DFT results

| crystal | space group | case | functional | remark | result | expt. |
|---|---|---|---|---|---|---|
| Mg₂Pb₂SeTe₃ | Fmm2, orthorhombic | - | PET-OMAD-S (machine-learned potential) | - | atomic volume 37 Å³ per atom | - |
| MnZn₄S₅ | P3m1, trigonal | - | DFT-PBE | - | lattice parameter a 3.864 Å; cell parameter along the c axis 31.73 Å; D_calc 3.859 g/cm^3; average nearest-neighbor distance 2.363 Å | - |
| willemite-II Si₃N₄ | - | - | non-SCC DFTB (tight binding) | - | bulk modulus K 346 GPa | Si3N4 (P63/m): bulk modulus 259 GPa (single crystal, from elastic constants measured by Brillouin scattering) |
| antiperovskite Fe₃RhN | Pm3̄m, cubic | (001) biaxial strain, ε = +1% | DFT-PBE | - | D_calc 8.194 g/cm^3; average nearest-neighbor distance 2.085 Å; minimum distance from Fe to its nearest neighbors 1.909 Å; d_max from Fe to its first coordination shell 1.943 Å; perpendicular strain ε_⊥ along the (001) normal -0.781 % | - |
| GaN | Fmm2, orthorhombic | at 1.5 GPa | rVV10 | - | computed band gap 0.6 eV | GaN (P63mc) at ambient pressure: band gap 3.34 eV |
| h-ScN | P6₃/mmc, hexagonal | - | DFT-PBE | - | D_calc 3.624 g/cm^3; average nearest-neighbor distance 2.150 Å; lattice parameter a 3.724 Å; cell parameter along the c axis 4.499 Å; Sc-site bond length averaged over the 5 nearest neighbours 2.190 Å | ScN (Fm-3m): density 4.2 g/cm³ |
| ScCu₃Se₃ | R3̄, rhombohedral | - | DFT-r2SCAN | - | average electron effective mass 1.04 m_e | - |
| LaErPAs | R3m, rhombohedral | +1.5% strain along the [0001] axis, no transverse cell relaxation | SevenNet-0 (machine-learned potential) | - | E_strain 1.982 meV per atom; uniaxial stress (+ tensile, − compressive) 1.623 GPa | - |
| Cu₄In₃GaO₈ | P3̄m1, trigonal | - | MACE-MPA-0 (machine-learned potential) | - | enthalpy of formation -1.3 eV per atom | - |
| In2Ga2PAs2Sb | Pmm2 | +1.6% uniaxial strain along [001], other dimensions held | DFT-HSE06 | - | computed minimum direct band gap 0.514 eV | - |
| Mn2OSe | R-3m | - | DFT-PBE | - | magnetization M 2.0 μ_B/atom | - |
| Zr₂MoRu₃Si₃ | Amm2, orthorhombic | - | AM05 | - | DOS within ~0.2 eV of E_F 0.586 states/eV per atom | - |
| KCrH₃ | Pm3̄m, cubic | - | DFT-PBE | - | atomic volume 12 Å³ per atom | - |
| Co₂Cu₂Al | Imm2, orthorhombic | -0.5% [100] uniaxial strain | DFT-PBEsol | - | lattice parameter a 2.624 Å; b-axis length 3.322 Å; cell parameter along the c axis 12.98 Å; D_calc 7.978 g/cm^3; average nearest-neighbor distance 2.459 Å; minimum distance from Co to its nearest neighbors 2.420 Å | - |
| GaAlAsSb | P3m1, trigonal | (0001) biaxial strain, ε = -2% | SCAN | - | hole effective mass (harmonic mean over directions) 0.160 m_e | - |
| ZrTi₇N₈ | P2/m, monoclinic | - | DFT-PBEsol | - | DOS within ~0.4 eV of E_F 0.396 states/eV per atom | - |
| PtMn | P4/mmm | +4.5% shear strain between [100] and [001] | DFT-r2SCAN | - | computed band gap 0.0 eV | unstrained PtMn (P4/mmm): band gap 0 eV (metallic, no gap) |
| AlVC₂ | P3m1, trigonal | - | DFT-PBE | - | DOS within ~0.2 eV of E_F 0.212 states/eV per atom | - |
| CdZnGa₄O₈ | C2/m, monoclinic | - | PBE+D3(BJ) | - | average electron effective mass 0.18 m_e | - |
| HfZrGe2 | Pmmn | - | MACE-MPA-0 (machine-learned potential) | doubtful | atomic volume 19 Å³ per atom | - |
| CrWN₂ | Pmm2, orthorhombic | -2% [010] uniaxial strain | DFT-PBEsol | - | computed band gap 0.0 eV | - |
| Co₄GeSi | P6̄m2, hexagonal | - | PW91 | - | atomic volume 11 Å³ per atom | - |
| PbMg₃S₄ | R3m, rhombohedral | - | rev-vdW-DF2 | - | computed band gap 1.5 eV | - |
| TiSSe | - | two-dimensional structure, in-plane ε_xx = ε_yy = +2% | PET-OMat-S (machine-learned potential) | without LO-TO splitting | highest optical phonon frequency at Γ 341 cm^-1 | - |
| K2ZrWO6 | P4/mmm | - | PET-OMat-S (machine-learned potential) | - | lowest Γ-point phonon frequency excluding acoustic modes (imaginary reported as negative) -111.8 cm^-1 | - |
| marcasite FeTe₂ | Pnnm, orthorhombic | +1% [010] uniaxial strain | DFT-PBEsol | - | DOS within ~0.2 eV of E_F 0.115 states/eV per atom; E_strain 1.415 meV per atom; uniaxial stress (+ tensile, − compressive) 2.311 GPa | - |
| CdZnTe2 | R3m | -0.75% biaxial strain in the (0001) plane | DFT (LDA) | - | perpendicular strain ε_⊥ along the (0001) normal 0.555 % | - |
| Si₃GeN₄SeO | P1, triclinic | - | PBE+D3(BJ) | - | average electron effective mass 0.71 m_e | - |
| Sc₈AlInN₁₀ | R3̄m, rhombohedral | at 12 GPa | DFT-PBE | - | volume change -5.258 % | - |
| SrTiGeO₅ | P2₁/c, monoclinic | (001) biaxial strain, ε = +2.4% | DFT-PBEsol | - | d_max from Sr to its first coordination shell 2.607 Å; perpendicular strain ε_⊥ along the (001) normal -1.629 % | - |
| FeGa₃ | P4₂/mnm, tetragonal | - | DFT-PBEsol | - | computed band gap 0.4 eV | - |
| cadmoselite (CdSe) | - | - | DFT-PBE | - | second-order elastic constant C33 74.99 GPa; second-order elastic constant C44 12.87 GPa; Poisson's ratio from the Hill-averaged bulk and shear moduli 0.352; speed of sound (longitudinal, polycrystalline) 3.486 km s⁻¹; aggregate shear-wave velocity V_S 1.666 km s⁻¹; elastic Debye temperature θ_D 180.4 K | C33 83.55 GPa (hexagonal, single crystal, 298 K), C44 13.2 GPa, Poisson's ratio 0.37, longitudinal speed of sound 3.68 km/s (polycrystal, 295 K, ultrasonic pulse-echo), transverse speed of sound 1.54 km/s (single crystal, 300 K, piezoelectrically active shear mode), Debye temperature 181 K |